First-principles data

compound & space group & system & theory & result & lab value \\
\hline
cubic SrTiO3 & Pm-3m & - & DFT (PBEsol) & a-axis length 3.893 Å; mass per unit volume 5.165 g/cm³; mean nearest-neighbor separation 2.108 Å & a = 3.905 Å (diffraction), density = 5110 kg/m³ (298 K) \\
Si2CGe & R3m & +0.75% uniaxial strain along [11-20] & DFT (PBE) & a-axis length 3.454 Å; unit-cell parameter c 17.86 Å; mass per unit volume 3.788 g/cm³; mean nearest-neighbor separation 2.044 Å; minimum distance from C to its nearest neighbors 1.914 Å; longest C bond length in the first coordination shell 2.072 Å & - \\
CoCu & P3m1, No. 156 & +1.5% biaxial strain parallel to (0001) & DFT (PBE) & a-axis length 2.548 Å; unit-cell parameter c 12.45 Å; mass per unit volume 8.719 g/cm³; mean nearest-neighbor separation 2.505 Å; minimum distance from Co to its nearest neighbors 2.420 Å; longest Co bond length in the first coordination shell 2.579 Å & - \\
InGa2BP4 & P3m1 & P3m1 order with 20% unlike pairs & DFT (PBE) & a-axis length 3.789 Å; unit-cell parameter c 12.74 Å; mass per unit volume 4.078 g/cm³; mean nearest-neighbor separation 2.264 Å & - \\
2H-WSe2 & P63/mmc, No. 194 & +1.6% biaxial strain parallel to (0001) & PBE+D3(BJ) & a-axis length 3.333 Å; unit-cell parameter c 12.71 Å; mass per unit volume 9.280 g/cm³; mean nearest-neighbor separation 2.546 Å; minimum distance from W to its nearest neighbors 2.546 Å; longest W bond length in the first coordination shell 2.546 Å & unstrained WSe2 (P63/mmc): a = 3.282, c = 12.96 Å (diffraction), density = 9.2 g/cm³ \\
MgIn2Se4 & - & 2D form & DFT (PBEsol) & a-axis length 4.061 Å; mean nearest-neighbor separation 2.573 Å; z_max − z_min of the atomic positions 10.13 Å & - \\
Nb2CSi & R-3m, No. 166 & - & DFT (PBE) & a-axis length 3.179 Å; unit-cell parameter c 19.54 Å; mass per unit volume 6.578 g/cm³; mean nearest-neighbor separation 2.331 Å; minimum distance from Si to its nearest neighbors 2.769 Å; longest Si bond length in the first coordination shell 2.769 Å & - \\
Au2AgSn & P-6m2, No. 187 & -1% biaxial strain parallel to (0001) & DFT-LDA & a-axis length 4.123 Å; unit-cell parameter c 5.571 Å; mass per unit volume 12.56 g/cm³; mean nearest-neighbor separation 2.748 Å; minimum distance from Sn to its nearest neighbors 2.770 Å; longest Sn bond length in the first coordination shell 2.770 Å & - \\
CoTe & P63/mmc & +1.5% biaxial strain in the (0001) plane & DFT (PBE) & a-axis length 3.970 Å; unit-cell parameter c 5.240 Å; mass per unit volume 8.663 g/cm³; mean nearest-neighbor separation 2.630 Å; minimum distance from Te to its nearest neighbors 2.640 Å; longest Te bond length in the first coordination shell 2.640 Å & unstrained CoTe (B8, P63/mmc): density = 8.77 g/cm³; unstrained CoTe (hP4, P63/mmc): a = 3.89 Å \\
YbSnWO6 & P4mm, No. 99 & under 6 GPa pressure & DFT (PBEsol) & a-axis length 3.827 Å; unit-cell parameter c 7.917 Å; mass per unit volume 8.187 g/cm³; mean nearest-neighbor separation 1.963 Å; minimum distance from W to its nearest neighbors 1.843 Å; longest W bond length in the first coordination shell 1.916 Å & - \\
TiVC2 & R-3m, No. 166 & - & DFT (PBE) & a-axis length 2.995 Å; unit-cell parameter c 14.72 Å; mass per unit volume 5.349 g/cm³; mean nearest-neighbor separation 2.108 Å; minimum distance from C to its nearest neighbors 2.095 Å; longest C bond length in the first coordination shell 2.147 Å & - \\
Ta2TiMoS8 & Pmm2 & +0.5% biaxial strain in the (010) plane & r2SCAN+D3(BJ) & a-axis length 3.288 Å; b-axis lattice constant 12.16 Å; unit-cell parameter c 5.758 Å; mass per unit volume 5.497 g/cm³; mean nearest-neighbor separation 2.439 Å; minimum distance from Ta to its nearest neighbors 2.454 Å & - \\
SrBi2Ta2O9 & I4/mmm & at 2 GPa & r2SCAN meta-GGA & a-axis length 3.901 Å; unit-cell parameter c 24.45 Å; mass per unit volume 9.027 g/cm³; mean nearest-neighbor separation 2.101 Å; minimum distance from Bi to its nearest neighbors 2.299 Å; longest Bi bond length in the first coordination shell 2.299 Å & SrBi2Ta2O9 (orthorhombic layered perovskite, Cmc21) at ambient pressure: density = 8.785 g/cm³ (theoretical density from lattice constants); SrBi2Ta2O9 (I4/mmm) at ambient pressure: a = 3.927, c = 25.142 Å (diffraction) \\
Pt3Cd3Sn2 & Pmm2, No. 25 & - & DFT (PBE) & a-axis length 3.433 Å; b-axis lattice constant 8.223 Å; unit-cell parameter c 6.071 Å; mass per unit volume 11.24 g/cm³; mean nearest-neighbor separation 2.730 Å; minimum distance from Pt to its nearest neighbors 2.646 Å & - \\
LiCaCu4 & Cmmm, No. 65 & +0.5% biaxial strain parallel to (100) & DFT (PBE) & a-axis length 5.016 Å; b-axis lattice constant 9.297 Å; unit-cell parameter c 4.195 Å; mass per unit volume 5.113 g/cm³; mean nearest-neighbor separation 2.601 Å; minimum distance from Cu to its nearest neighbors 2.508 Å & - \\
CdInTeSe & P4/mmm & +3% uniaxial strain along [110] & DFT (PBEsol) & a-axis length 4.233 Å; unit-cell parameter c 5.798 Å; mass per unit volume 6.937 g/cm³; mean nearest-neighbor separation 2.899 Å; minimum distance from In to its nearest neighbors 2.899 Å; longest In bond length in the first coordination shell 3.046 Å & - \\
ZrPd6Ge3Si3 & P-6m2 & - & DFT (PBEsol) & a-axis length 5.415 Å; unit-cell parameter c 7.919 Å; mass per unit volume 8.522 g/cm³; mean nearest-neighbor separation 2.508 Å & - \\
MnFeCoNi5 & Pmm2 & +0.5% biaxial strain in the (001) plane & DFT (PBEsol) & a-axis length 3.495 Å; b-axis lattice constant 3.548 Å; unit-cell parameter c 6.929 Å; mass per unit volume 8.951 g/cm³; mean nearest-neighbor separation 2.448 Å; minimum distance from Mn to its nearest neighbors 2.480 Å & - \\
InGa2N3 & Imm2 & at 1 GPa & DFT (PBEsol) & a-axis length 3.272 Å; b-axis lattice constant 9.865 Å; unit-cell parameter c 4.662 Å; mass per unit volume 6.539 g/cm³; mean nearest-neighbor separation 1.973 Å; ⟨d⟩ from the N site to its 4 NNs 2.016 Å & - \\
Al4AsPSb2 & Pm, No. 6 & Pm chemical order, 46% hetero-pairs & DFT (PBE) & a-axis length 5.898 Å; b-axis lattice constant 4.183 Å; unit-cell parameter c 8.393 Å; mass per unit volume 3.667 g/cm³; mean nearest-neighbor separation 2.490 Å & - \\
ZnHgSeTe & Pmm2 & - & DFT (PBE) & a-axis length 4.354 Å; b-axis lattice constant 4.406 Å; unit-cell parameter c 6.247 Å; mass per unit volume 6.547 g/cm³; mean nearest-neighbor separation 2.620 Å; minimum distance from Se to its nearest neighbors 2.544 Å & - \\
Sr2NbTiO6 & P4/mmm, No. 123 & under 12 GPa pressure & DFT (PBEsol) & a-axis length 5.486 Å; unit-cell parameter c 3.896 Å; mass per unit volume 5.834 g/cm³; mean nearest-neighbor separation 2.095 Å; ⟨d⟩ from the Nb site to its 6 NNs 1.953 Å & - \\
Cd4ZnSe5 & I-4m2, No. 119 & under uniaxial strain of -0.8% in the [001] direction & r2SCAN meta-GGA & a-axis length 4.271 Å; unit-cell parameter c 30.20 Å; mass per unit volume 5.485 g/cm³; mean nearest-neighbor separation 2.601 Å; minimum distance from Zn to its nearest neighbors 2.493 Å; longest Zn bond length in the first coordination shell 2.493 Å & - \\
TaNb3W4Mo4 & Cm, No. 8 & under uniaxial strain of -3% in the [100] direction & DFT (PBE) & a-axis length 8.839 Å; b-axis lattice constant 6.469 Å; unit-cell parameter c 7.239 Å; mass per unit volume 13.30 g/cm³; mean nearest-neighbor separation 2.736 Å; minimum distance from Ta to its nearest neighbors 2.738 Å & - \\
In3GaSe4 & I-42m, No. 121 & - & r2SCAN meta-GGA & a-axis length 8.132 Å; unit-cell parameter c 6.591 Å; mass per unit volume 5.563 g/cm³; mean nearest-neighbor separation 2.676 Å & - \\
TbFeGe & P-6m2, No. 187 & - & DFT (PBE) & a-axis length 4.207 Å; unit-cell parameter c 18.76 Å & - \\
V2SnGe & Pmmm, No. 47 & under 8 GPa pressure & DFT (PBEsol) & a-axis length 3.395 Å; b-axis lattice constant 3.926 Å; unit-cell parameter c 4.482 Å; mass per unit volume 8.151 g/cm³; mean nearest-neighbor separation 2.595 Å; minimum distance from V to its nearest neighbors 2.595 Å & - \\
Na2AgAsI6 & Fm-3m, No. 225 & under 2 GPa pressure & DFT (PBE) & a-axis length 11.34 Å; mass per unit volume 4.506 g/cm³; mean nearest-neighbor separation 3.055 Å; ⟨d⟩ from the Na site to its 12 NNs 4.011 Å & - \\
Fe6GaAs & P-6m2, No. 187 & ferromagnetic (0001) planes stacked antiferromagnetically & DFT (PBE) & a-axis length 5.069 Å; unit-cell parameter c 4.296 Å; mass per unit volume 8.334 g/cm³; mean nearest-neighbor separation 2.500 Å & - \\
Si3P4 & P63/m, No. 176 & - & DFT (PBE) & a-axis length 9.784 Å; unit-cell parameter c 3.677 Å; mass per unit volume 2.268 g/cm³; mean nearest-neighbor separation 2.254 Å; minimum distance from Si to its nearest neighbors 2.249 Å; longest Si bond length in the first coordination shell 2.262 Å & - \\
Fe7Co5Ni2 & P2/m & - & DFT (PBEsol) & a-axis length 6.168 Å; b-axis lattice constant 2.786 Å; unit-cell parameter c 9.084 Å; mass per unit volume 8.691 g/cm³; mean nearest-neighbor separation 2.407 Å; β angle of the conventional unit cell 100.6 ° & - \\
Sc2Ge2Te5 & P-3m1, No. 164 & under uniaxial strain of -1.2% in the [11-20] direction & rev-vdW-DF2 & a-axis length 4.165 Å; unit-cell parameter c 17.11 Å; mass per unit volume 5.683 g/cm³; mean nearest-neighbor separation 2.910 Å; minimum distance from Te to its nearest neighbors 2.838 Å; longest Te bond length in the first coordination shell 3.071 Å & - \\